Computed values

r2SCAN predicts that Ba2Pd3Si5 in Ibam has a formation enthalpy of -0.6 eV/atom.
PBE gives gadolinium oxide (Gd2O3) in Pnma a formation enthalpy of -3.4 eV/atom. Experiment gives Gd2O3 (Ia-3) a formation enthalpy of -434 kcal/mol (298 K).
PBEsol gives Sr2PtH6 in Cmce a formation enthalpy of -0.6 eV/atom.
r2SCAN gives Cs3Mo2F9 in R3m a formation enthalpy of -2.9 eV/atom.
PBE gives UAs in R-3m a formation enthalpy of -0.7 eV/atom. Measurements on UAs (Fm-3m) find a formation enthalpy of -234.3 kJ/mol (298.15 K, National Bureau of Standards selected thermochemical value).
HSE06 gives Ba2AgO3 in Immm a formation enthalpy of -1.8 eV/atom.
r2SCAN gives tricobalt phosphide (Co3P) in Cmcm a formation enthalpy of 0.0 eV/atom.
r2SCAN gives Li5Sn in Cmmm a formation enthalpy of -0.3 eV/atom.
r2SCAN predicts that MoGe2 in Pnma has a formation enthalpy of -0.1 eV/atom.
r2SCAN predicts that SmAu4Hg2 in I4/mmm has a formation enthalpy of -0.4 eV/atom.
r2SCAN predicts that CsWSbO6 in Imma has a formation enthalpy of -2.1 eV/atom.
r2SCAN gives HfReNi2B2 in P6_222 a formation enthalpy of -0.5 eV/atom.
LAK predicts that Li5Mg2P3 in P-3m1 has a formation enthalpy of -0.8 eV/atom.
PBE predicts that CePt3 in Pm-3m has a formation enthalpy of -1.0 eV/atom.
r2SCAN predicts that Na2SbAsSe4 in P1 has a formation enthalpy of -0.7 eV/atom.
optB86b-vdW gives HgF4 in P21/c a formation enthalpy of -1.0 eV/atom.